First-principles data

formula & symmetry & case & functional & remark & result & experiment \\
\hline
rhombohedral Bi2Te3 (bismuth(III) telluride) & R-3m & - & PBE+D3(BJ) & - & formation energy per atom -0.23 eV/atom & formation enthalpy -78.24 kJ/mol, or -0.1622 eV/atom (298 K) \\
rhombohedral NbSiC2 & R3m & - & PET-MAD-S 1.6 (machine-learned potential) & - & C44 66.71 GPa; Poisson's ratio ν_H in the Hill approximation 0.289; polycrystalline P-wave velocity 8.108 km s⁻¹; shear sound speed (polycrystalline) 4.416 km s⁻¹; elastic-constant Debye temperature T_D 637.2 K & - \\
tetragonal TiHfC2 & P4/mmm & - & DFT (LDA) & - & V/N 11.0 Å³/atom & - \\
Ni5Hg2GaC2 & P4/mbm & - & DFT-PBE & - & magnetic moment 0.00 Bohr magnetons per atom & - \\
CsKF2 & P4/mmm & - & PET-MAD-S 1.6 (machine-learned potential) & - & C44 6.29 GPa; Poisson's ratio ν_H in the Hill approximation 0.307; polycrystalline P-wave velocity 3.319 km s⁻¹; shear sound speed (polycrystalline) 1.752 km s⁻¹; elastic-constant Debye temperature T_D 203.2 K & - \\
tetragonal NbPb2LaO6 & P4/mmm & - & SevenNet-l3i5 (machine-learned potential) & without LO-TO splitting & highest phonon wavenumber at q = 0 (without LO–TO splitting) 712 cm⁻¹ & - \\
rhombohedral ZnMgO2 & R-3m & -0.5% axial strain in the [11-20] direction & rigid-ion Morse (force field) & without LO-TO splitting & highest phonon wavenumber at q = 0 (without LO–TO splitting) 710 cm⁻¹ & - \\
La2CoHfO6 & P4/mmm & - & vdW-DF & doubtful & largest on-site spin moment 0.837 μ_B & - \\
tetragonal PtS (platinum monosulfide) & P42/m & - & DFT-PBEsol & - & V/N 16.9 Å³/atom & PtS (P42/mmc): volume 18.36 Å³/atom (diffraction) \\
BaSc2ZrO6 & P21/c & - & DFT-PBE & - & calculated lowest direct band-gap energy E_dir 3.259 eV & - \\
γ-silicon nitride & - & 6 GPa & GFN1-xTB (tight binding) & - & V/N 8.8 Å³/atom & Si3N4 (P63/m) at ambient pressure: volume 10.39 Å³/atom (200 K, diffraction) \\
Pt2GeSi & Pmn21 & - & DFT (LDA) & doubtful: it includes the strain energy of another functional's geometry & formation energy per atom -0.58 eV/atom & - \\
orthorhombic Fe4Ru & Fmmm & sheared by +1.8% between the [001] and [100] axes & DFT-PBEsol & - & average nearest-neighbour interatomic distance 2.399 Å; shortest Fe–X distance (X in the first shell) 2.374 Å; longest Fe–neighbour distance in the first coordination sphere 2.950 Å & - \\
GeSnS2Se2 & - & 2D sheet, ε_xx = +2.4%, other strain components zero, x ∥ shortest lattice vector & DFT-r2SCAN & - & valence band maximum below the vacuum level 6.44 eV & - \\
trigonal Pb2BaS3 & P-3m1 & - & PBE0@PBE & - & calculated E_gap 2.34 eV & - \\
rhombohedral AlScMgO4 & R3m & +0.8% axial strain in the [11-20] direction & DFT-PBE & - & V/N 11.2 Å³/atom & - \\
CdPbSe2 & P4/mmm & - & PW91 & - & formation energy per atom -0.50 eV/atom & - \\
WReTe4 & P-6m2 & - & vdW-DF-cx & - & D(E) averaged from about 0.2 eV below to about 0.2 eV above E_F 0.599 states/eV per atom & - \\
γ-iron & - & - & DFT (LDA) & not the ground state; doubtful & V/N 9.6 Å³/atom & volume 11.58 Å³/atom (diffraction) \\
trigonal NiMo3Ti2 & P3m1 & 5 GPa & DFT-PBEsol & - & relative change in volume ΔV/V_0 -2.389 % & - \\
CuSbTe2 & R3m & at 2 GPa & DFT-PBE & - & relative change in volume ΔV/V_0 -5.082 % & - \\
PbMgSSe & P-6m2 & - & DFT-PBEsol & doubtful: it includes the strain energy of another functional's geometry & formation energy per atom -0.67 eV/atom & - \\
tetragonal MoW3O12 & P4mm & 4 GPa & PBE0@PBE & - & calculated lowest direct band-gap energy E_dir 2.618 eV & - \\
trigonal AlBNP & P3m1 & in the unit cell of AlBNAs & rVV10 & - & average nearest-neighbour interatomic distance 1.923 Å; average distance from the P site to its 3 nearest neighbors 2.142 Å & - \\